crystal & symmetry & case & theory & remark & result & measured \\
\hline
CaPd$_3$ZnAl & P2/m, monoclinic & - & PET-OMat-S (machine-learned potential) & - & enthalpy of formation -0.7 eV atom⁻¹ & - \\
Cd$_3$S$_2$Se & Immm, orthorhombic & - & r2SCAN & - & calculated electronic band gap 0.3 eV & - \\
Fe$_7$Pt & Im$\bar{3}$m, cubic & in the Fe$_7$Ni lattice & HSE06 & without LO-TO splitting & highest optical phonon frequency at Γ 317 cm^-1 & - \\
CsRb$_2$Br$_3$F$_6$ & C2/m, monoclinic & - & PBEsol+D3(BJ) & doubtful: it includes the strain energy of another functional's geometry & enthalpy of formation -1.9 eV atom⁻¹ & - \\
TaPtIn & F-43m & - & LDA & - & average volume per atom 19 A^3/atom & - \\
Sc$_3$Te$_2$S$_2$ & C2/m, monoclinic & - & PBEsol & - & average distance d$_{avg}$ from Sc to the 6 nearest atoms 2.717 Å & - \\
CaNbP & P4/nmm, tetragonal & - & PET-MAD-S 1.6 (machine-learned potential) & - & elastic stiffness constant C$_{44}$ 62.26 GPa; VRH Poisson's ratio 0.309 & - \\
SrMgCu$_2$Ag$_2$ & P$\bar{3}$m1, trigonal & - & HSE06 & - & calculated electronic band gap 0.0 eV & - \\
gamma-Ge3N4 & Fd-3m & -1.5% uniaxial strain along [111] & PET-OMat-S (machine-learned potential) & - & average volume per atom 10 A^3/atom & - \\
Co$_6$Zn$_3$SiGe$_2$ & Cmmm, orthorhombic & - & MACE-MPA-0 (machine-learned potential) & - & transverse sound velocity v$_t$ of the polycrystalline aggregate 2.883 km s⁻¹; Debye temperature from elastic wave velocities 424.5 K & - \\
Pt$_2$CdAl & P4/mmm, tetragonal & in the Pt$_2$CdZn lattice & r2SCAN & - & resistivity–mean free path product in the basal plane 14.53 10⁻¹⁶ Ω m²; c-axis resistivity–mean free path product 10.64 10⁻¹⁶ Ω m² & - \\
LaSnSbSe$_6$ & P312, trigonal & - & r2SCAN & - & average volume per atom 29 A^3/atom & - \\
AgGaSSe & C2/m, monoclinic & - & LDA & - & calculated electronic band gap 0.0 eV & AgGaSSe (alloy, I-42d): band gap = 2.33 eV (nanostructure, UV-vis absorption edge extrapolation) \\
Sr$_4$SbBiO & I4mm, tetragonal & - & SevenNet-0 (machine-learned potential) & - & lowest zone-center optical phonon frequency (negative if imaginary) 36.30 cm^-1 & - \\
Li2SnF6 & P-31m & - & r²SCAN+D3(BJ)-ATM & - & average volume per atom 11 A^3/atom & - \\
K$_3$Bi$_3$Te$_2$SSe$_3$ & Cm, monoclinic & - & PBEsol & - & enthalpy of formation -0.7 eV atom⁻¹ & - \\
Mo$_2$Si & P$\bar{3}$1m, trigonal & - & PET-OMAD-S (machine-learned potential) & - & lowest zone-center optical phonon frequency (negative if imaginary) 50.99 cm^-1 & - \\
KMg$_4$Sb$_3$ & R$\bar{3}$m, rhombohedral & - & WC & doubtful & electron effective mass m* 0.14 m_e & - \\
TiPdSi & F$\bar{4}$3m, cubic & - & r2SCAN & - & G$_{VRH}$ 63.47 GPa; Young's modulus (Voigt–Reuss–Hill average) 167.9 GPa; elastic stiffness constant C$_{11}$ 210.2 GPa; elastic stiffness constant C$_{12}$ 132.2 GPa; elastic stiffness constant C$_{44}$ 88.01 GPa & - \\
Hf$_2$Si$_2$TeSe & P4mm, tetragonal & - & PBEsol & doubtful & direction-averaged Drude plasma frequency 2.204 eV; basal-plane Drude plasma energy ħω_p 2.644 eV; c-axis Drude plasma frequency 0.768 eV; orientationally averaged ρλ figure of merit 60.77 10⁻¹⁶ Ω m²; resistivity–mean free path product in the basal plane 42.81 10⁻¹⁶ Ω m²; c-axis resistivity–mean free path product 377.9 10⁻¹⁶ Ω m² & - \\
Ba$_6$Bi$_2$SbBr$_3$ & C2/m, monoclinic & - & r2SCAN & - & calculated density 5.114 g/cm^3; mean nearest-neighbour distance 3.470 Å; lattice parameter a 8.769 Å; unit-cell parameter b 15.19 Å; c-axis lattice parameter 8.348 Å; conventional unit cell angle β 110.5 deg & - \\
Ca$_5$As$_5$P$_3$ & Cm, monoclinic & - & PBEsol & - & electron effective mass m* 0.43 m_e & - \\
V4Mn5Os & Cmmm & - & PBEsol & - & B$_0$ 263 GPa & - \\
TiIrZn$_2$ & F$\bar{4}$3m, cubic & - & PBEsol+DMFT & - & largest paramagnetic-state d-shell local moment at long times 0.203 μ_B; instantaneous d-shell moment (maximum over sites) 1.641 μ_B; m*/m$_{band}$ 1.132 & - \\
TiAu$_2$ & I4/mmm, tetragonal & - & mBEEF & - & magnetic moment 0.2 μ_B/atom & - \\
SnSi11 & Pmm2 & - & PET-OMAD-S (machine-learned potential) & without LO-TO splitting & highest optical phonon frequency at Γ 495 cm^-1 & - \\
L12 Ni$_3$Ge & - & - & LDA & - & lowest zone-center optical phonon frequency (negative if imaginary) 181.2 cm^-1 & - \\
CdGa$_4$P$_4$Se & R3m, rhombohedral & +1% [0001] uniaxial strain & DD-r²SCANH & - & calculated minimum vertical band gap 2.219 eV & - \\
FrRb2I3 & P-3m1 & - & PBEsol & - & calculated electronic band gap 3.6 eV & - \\
VNb$_3$ & P4/mmm, tetragonal & - & HSE12 & - & lowest zone-center optical phonon frequency (negative if imaginary) 129.2 cm^-1 & - \\
MgLaCuP$_2$ & P3m1, trigonal & - & PBEsol & - & enthalpy of formation -0.9 eV atom⁻¹ & - \\
fluorite-type NiSi$_2$ & - & +1.5% equibiaxial strain in (110) & GFN1-xTB (tight binding) & - & lowest zone-center optical phonon frequency (negative if imaginary) 163.8 cm^-1 & - \\